Computed values

When GaAlP2 (R3m, #160) (-4.5% isotropic strain within the (0001) plane) is calculated with DFT (PBEsol), the energy relative to the unstrained cell is 49.51 meV/atom and the mean in-plane stress, positive in tension is -9.020 GPa. We ran DFT (PBEsol) on NaInSnO4 (Pmc21) and found that its calculated band gap is 1.60 eV. We ran DFT (r2SCAN) on RbAlPBr (Cc, #9) (+0.5% isotropic strain within the (100) plane) (remark: doubtful) and found that its hole mass (harmonic mean over directions) is 2.236 m_e. Experiment gives GeTe (Fm-3m) a volume of 27.16 Å³/atom (diffraction). We ran DFT-LDA on GeTe (Ibam, #72) and found that its volume is 34.0 Å³/atom.